DFT results

| crystal | space group | system | measured | functional | remark | result |
|---|---|---|---|---|---|---|
| rhombohedral Ga2Al5P6As | R3m | at 2 GPa | - | r²SCAN | - | hole conductivity effective mass (directional harmonic mean) 0.403 m_0 |
| MnIrCuZn | F-43m | - | - | v2-sregTM | not the ground state | DOS within ~0.2 eV of E_F 0.477 states/eV per atom; mean Fermi velocity ⟨v_F⟩ 5.188 10⁵ m/s; spin polarisation in the vicinity of the Fermi level -12.47 %; maximum atom-resolved spin moment 3.463 μ_B |
| tetragonal USbBi | P4/nmm | - | - | LDA+SOC | - | DOS within ~0.4 eV of E_F 1.737 states/eV per atom; maximum atom-resolved spin moment 1.440 μ_B; max. abs. orbital moment on a single atom 2.756 μ_B |
| monoclinic Ni2Mg2Si3 | C2/m | - | - | PET-OMAD-S (machine-learned potential) | - | V/N 13.9 Å3/atom |
| cubic CsAsCl6 | F-43m | constrained to the CsVCl6 lattice | - | HSE | - | computed direct band gap 2.509 eV; VRH shear modulus G 1.75 GPa; modulus of elasticity (Hill average) 4.73 GPa; C11 6.63 GPa; C12 4.72 GPa; C44 2.62 GPa |
| tetragonal Rh2YB2C | I4/mmm | at 10 GPa | - | TM | - | V/N 11.7 Å3/atom |
| tetragonal Ir4LaCaAs4 | P4/mmm | (001) plane strained biaxially by +3% | - | PET-MAD-S 1.6 (machine-learned potential) | - | V/N 19.3 Å3/atom |
| Cu2ZnGeSe4 | Aem2 | - | Cu2ZnGeSe4 (I-42m): volume 21.73 Å³/atom (diffraction) | r²SCAN | - | V/N 21.8 Å3/atom |
| hexagonal PdCaO3 | P6_3mc | constrained to the CaNiO3 lattice | - | r²SCAN | doubtful | hole conductivity effective mass (directional harmonic mean) 2.250 m_0 |
| tetragonal AlAs2GaN4 | I-4 | - | - | r²SCAN | - | theoretical density 4.797 g cm⁻³; mean nearest-neighbour distance 1.971 Å; unit cell dimension a 4.772 Å; c 9.201 Å; ⟨d_NN⟩ (As site, 4-fold coordination) 2.173 Å |
| trigonal Pd3MoSi5 | P3m1 | - | - | LDA | doubtful: it includes the strain energy of another functional's geometry | heat of formation -0.17 eV per atom |
| orthorhombic SnSrO3 | Imma | (100) plane strained biaxially by +1% | unstrained SnSrO3 (orthorhombic perovskite, Pnma): band gap 4.27 eV (indirect) | LDA | - | computed E_gap 1.66 eV |
| tetragonal LiO2I | P4_2/ncm | - | - | BEEF-vdW | without LO-TO splitting | highest optical phonon frequency at Γ 645 cm^-1 |
| trigonal ScLuS2 | P-3m1 | - | - | GGA-PBEsol | - | DOS within ~0.4 eV of E_F 0.351 states/eV per atom |
| monoclinic TaPt2S6 | C2/m | - | - | SevenNet-l3i5 (machine-learned potential) | doubtful: it includes the strain energy of another functional's geometry | heat of formation -0.57 eV per atom |
| tetragonal YLa2O2 | I4/mmm | - | - | PET-OMat-S (machine-learned potential) | - | V/N 28.9 Å3/atom |
| Ba3SrSn2O6 | P-3m1 | - | - | r²SCAN | - | V/N 20.1 Å3/atom |
| trigonal ScGe2SbTe5 | P3m1 | - | - | HSE | - | electron band mass 0.22 m_0 |
| orthorhombic GaCd2AgS4 | Pmn2_1 | (001) plane strained biaxially by -4.5% | unstrained GaCd2AgS4 (Pmn21): band gap 2.15 eV (300 K) | DD-RSH-CAM | - | computed E_gap 2.42 eV |
| monoclinic GaNi4Y4 | C2/m | - | - | r²SCAN | - | Θ_D (elastic) 242.1 K |
| tetragonal Ag2PbS2 | I4_1/amd | - | - | HSE | - | V/N 23.9 Å3/atom |
| hexagonal Ti3WSe8 | P-6m2 | - | - | LAK | doubtful: it includes the strain energy of another functional's geometry | heat of formation -0.89 eV per atom |
| monoclinic Sb4Se4TeS | C2/m | - | - | r2SCAN+rVV10 | - | heat of formation -0.23 eV per atom |
| monoclinic Ni10Pd4CoFe | C2/m | uniaxial [010] strain of +0.5% | - | GGA-PBEsol | - | V/N 11.8 Å3/atom |